DFT results

rhombohedral CdIn2SnO6 in R3, -1.5% strain applied along the [1-100] axis | DFT (PBEsol) | volume per atom: 13 Å^3/atom
Ti2Pt2NiCuAl2 in P-4m2, -1% uniaxial strain along [001] | HSEsol | volume per atom: 14 Å^3/atom
tetragonal ZrTe in P4/nmm | r2SCAN+D3(BJ) | volume per atom: 25 Å^3/atom; vs expt.: ZrTe (P-6m2): volume 23.68 Å³/atom (diffraction)
Mg2HgZn3O6 in P3m1 | r2SCAN+rVV10 | volume per atom: 12 Å^3/atom
Ag2In in Cmcm | DFT (PBEsol) | volume per atom: 18 Å^3/atom
trigonal Ti3NiCu8 in P-3m1 | PET-OMat-S (machine-learned potential) | volume per atom: 13 Å^3/atom
trigonal Ca2SF2 in P-3m1 | PET-OMat-S (machine-learned potential) | volume per atom: 18 Å^3/atom
monoclinic HfTaTi4 in C2/m | SevenNet-l3i5 (machine-learned potential) | volume per atom: 18 Å^3/atom
orthorhombic Zn3Cd2In2S8 in F222 | r2SCAN+SOC | volume per atom: 23 Å^3/atom
MgHgZn2S4 in R3m | MACE-MPA-0 (machine-learned potential) | volume per atom: 23 Å^3/atom
tetragonal ScAsS in P4/nmm | DFT (PBEsol) | volume per atom: 18 Å^3/atom
cubic MgCd2Nd in Fm-3m | DFT (PBEsol) | volume per atom: 24 Å^3/atom
monoclinic Sn5GeSi4C2 in Cm | PET-OMAD-S (machine-learned potential) | volume per atom: 21 Å^3/atom
monoclinic SrAu2In5 in C2/m | HSE03 | volume per atom: 25 Å^3/atom
tetragonal FrGaO2 in I-42d | DFT (r2SCAN) | volume per atom: 19 Å^3/atom
monoclinic IrPt2Al2 in C2/m | hybrid DFT (HSE06) | volume per atom: 15 Å^3/atom